We ran r2SCAN on Zn3Ge2Se4S3 (C2221) and found that its density ρ is 4.41 g/cc, its energy above the convex hull of competing phases is 45 meV/atom and its cohesive energy is 3.20 eV atom⁻¹.

When the (20-25) surface of Ge3P2Se3 (R3m) is calculated with r²SCAN+D4, the γ_surf is 0.29 J m-2.

When Ga(NH2)F2 (Pnma) is calculated with r2SCAN, the average electron effective mass is 0.50 m_e.

When Nb5WSb2 (niobium tungsten antimonide) (P42/nnm) is calculated with r2SCAN, the mean atomic volume is 18.0 Å^3/atom.

We ran r2SCAN on NiIrP6 (nickel iridium phosphide) (C2/m) and found that its mean atomic volume is 15.6 Å^3/atom.

When intermetallic ZnSnBi2 (I-42d) is calculated with r²SCAN+rVV10, the modulus of rigidity is 19.2 GPa and the Young's modulus of elasticity is 50 GPa.

When W25Mo3GeAs (P4mm) is calculated with r2SCAN, the theoretical bandgap energy is 0.00 eV.

When intermetallic Mn7Ni2Al7(122) (Pmm2) (slab: large) is calculated with RPBE, the RPBE adsorption energy of H is -0.64 eV, the RPBE adsorption energy of N is -0.63 eV and the RPBE adsorption energy difference E_ads(H) − E_ads(N) is -0.01 eV.

Measurements on Cr2O3 (R-3c) find a band gap of 3.4 eV. We ran HSE06 on Cr2O3 (chromium oxide) (Pbcn) and found that its theoretical bandgap energy is 4.50 eV.

We ran HSE06 on KMg2Be5P5 (potassium magnesium beryllium phosphide) (P63/mmc) and found that its theoretical bandgap energy is 0.23 eV.

We ran r2SCAN on BeMoN2 (beryllium molybdenum nitride) (R3m) and found that its magnetic moment per atom is 0.00 μ_B/atom.

When Sr2La2Mg2TaSbO12 (R3) is calculated with HSE06, the theoretical bandgap energy is 5.86 eV.

We ran r²SCAN+rVV10 on the (105) surface of Ag2HgSnTe4 (I-42m) and found that its γ_surf is 0.40 J m-2.

We ran the Hubbard-I limit (on PBEsol, with multiplets scaled to measurement) on CeGd3O6 (Ia-3) and found that its f-ion oxidation state (Hubbard-I) is 3 and its energy cost of promoting an electron from the occupied bands into the f states within Hubbard-I is 7.0 eV.

We ran r²SCAN+U on Fe2RhBO6 (P21/c) and found that its magnetic moment per atom is 0.00 μ_B/atom.

When rock-salt MgS is calculated with r²SCAN+U, scaled to measurement, the r²SCAN+U emission energy E_em of Mn²⁺ is 1.86 eV.

When Mo is calculated with r²SCAN, with faces that a learned potential relaxed and DFT didn't, the energy of formation of a 5 nm nanocrystal based on surface slabs optimised with an ML potential instead of DFT is 0.428 eV atom⁻¹.

When Pb2HfO4 (P42/mbc) is calculated with HSE06, the theoretical direct gap E_g^dir is 3.35 eV.

When antimony dissolved at low concentration in PtSi2 (platinum silicide) (Fm-3m) is calculated with r2SCAN, the dissolution energy of antimony is 1.64 eV, the heat of solution of antimony at its solubility limit is 1.81 eV, the volume change per Sb solute atom is 13.6 Å3 and the enthalpy of solution at saturation relative to that from the pure element is 0.18 eV.

When LaBP2 (I-42d) is calculated with HSE06+D3, the density ρ is 5.13 g/cc and the energy above the convex hull of competing phases is 372 meV/atom.

When GaAl4N5 (P63mc) is calculated with r²SCAN+rVV10, the E_form is -1.48 eV atom⁻¹.

We ran r2SCAN on RePt3 (R-3m) and found that its mean atomic volume is 15.1 Å^3/atom.

When Sc3In(SH)4S4 (P3m1) is calculated with r2SCAN, the density ρ is 2.74 g/cc, the energy above the convex hull of competing phases is 72 meV/atom and the cohesive energy is 4.10 eV atom⁻¹.

When In15Ga16Sn2P31 (indium gallium tin phosphide) (R3m) (no spin) is calculated with r²SCANh, the density ρ is 4.51 g/cc.